Computed values

formula & symmetry & system & theory & calculated E$_{g}$ [eV] & lab value \\
\hline
GaIn$_{3}$O$_{6}$ & #146 & - & PBE0@PBE & 3.33 & - \\
ScMnCo & Amm2 & +2% biaxial strain in the (100) plane, other dimensions held & r2SCAN+rVV10 & 0.00 & - \\
wurtzite GaP & - & ε_[1-100] = +0.5%, uniaxial & HSE06@PBE & 2.10 & GaP (P63mc): band gap 2.19 eV (nanostructure, film, 10 K, photoluminescence excitation) \\
C$_{2}$NbTa & #174 & -1.2% biaxial strain parallel to (0001) & vdW-DF-cx & 0.00 & - \\
wurtzite CdSe & P63mc & - & PW91 & 0.61 & band gap 1.74 eV (α, 298 K) \\
CaF$_{2}$ & #136 & +1.2% biaxial strain parallel to (001) & GW (G₀W₀@PBEsol) & 10.31 & unstrained CaF2 (fluorite, Fm-3m): band gap 12.0 eV \\
GeSiSn$_{2}$ & #115 & ε_[110] = +0.5%, uniaxial & r²SCAN & 0.24 & - \\
BiKO$_{6}$TiZr & #8 & - & GGA-PBEsol & 3.00 & - \\